[r²SCAN] BiVO₄ (BVO) in P2₁/c: bulk modulus K = 57 GPa [experimental value: BiVO4 (C2/c): bulk modulus 150 GPa]
[r²SCAN] Ba₂Ni₃N₂ in Cmce: bulk modulus K = 81 GPa
[r2SCAN+rVV10] Sc3As2Te in P-3m1: bulk modulus K = 85 GPa
[r²SCAN] RuS (ruthenium monosulfide) in P6₃/mmc: bulk modulus K = 199 GPa
[r²SCAN] thortveitite (Sc2Si2O7) in C2/m: bulk modulus K = 173 GPa
[r²SCAN] Zr₈Ta₃SbO₂₆ in Pnc2: bulk modulus K = 213 GPa
[r2SCAN+rVV10] Ta₄WSb₃As in Cm: bulk modulus K = 125 GPa
[r²SCAN] Au3In2Ga in Cmcm: bulk modulus K = 89 GPa
[r2SCAN+rVV10] CoTe₅ in P-3m1: bulk modulus K = 39 GPa
[r2SCAN+U] VO₂F (vanadium dioxyfluoride) in Pmm2: bulk modulus K = 45 GPa
[r2SCAN+rVV10] LiBiSnTe3 in Imm2: bulk modulus K = 39 GPa
[PBEsol] Sn2AsS in R-3m: bulk modulus K = 67 GPa
[r²SCAN] Nb8AuIn in Cmmm: bulk modulus K = 171 GPa
[r²SCAN] Sr₄HgSi in Pmn2₁: bulk modulus K = 26 GPa
[r²SCAN] Ba2SrAu2Al2O5 in P1: bulk modulus K = 79 GPa
[r²SCAN] PbCeN in P4/nmm: bulk modulus K = 61 GPa
[r²SCAN] CaV₄O₁₁ in Cmcm: bulk modulus K = 34 GPa
[r²SCAN] K₃As₇ in Cmc2₁: bulk modulus K = 13 GPa
[r2SCAN+U] MgNiMnF₆ in Pna2₁: bulk modulus K = 99 GPa
[r²SCAN] Ba₂ScIrO₆ in Fm-3m: bulk modulus K = 164 GPa
[r²SCAN] MgAl₇ in Fm-3m: bulk modulus K = 84 GPa
[PBEsol] In3SeS3 in R3m: bulk modulus K = 32 GPa
[r2SCAN+rVV10] BaMnSnBi in I4/mmm: bulk modulus K = 38 GPa
[r²SCAN] ScTaN₂ in P6₃/mmc: bulk modulus K = 293 GPa
[r²SCAN] Y₄ScRu₃ in P4/mmm: bulk modulus K = 78 GPa
[r2SCAN+rVV10] ZnAl₂GeSb₄ in I-42m: bulk modulus K = 56 GPa
[r2SCAN+rVV10] Sn₄TeSe₃ in Pm: bulk modulus K = 29 GPa
[r2SCAN+U] UWO6 in P4: bulk modulus K = 63 GPa
[r²SCAN] Lu3Al5O12 in Ia-3d: bulk modulus K = 194 GPa [experimental value: bulk modulus 189 GPa (single crystal, from single-crystal elastic constants)]
[r2SCAN+rVV10] LiTa₈Mo₄N₁₆ in P4/mmm: bulk modulus K = 329 GPa
[r2SCAN+rVV10] ZnCl₂ (zinc dichloride) in Ibam: bulk modulus K = 12 GPa [experimental value: ZnCl2 (distorted CdI2 type): bulk modulus 45 GPa (high-pressure phase)]
[r²SCAN] LaCu₃Mo₆As₂S₆ in R-3: bulk modulus K = 107 GPa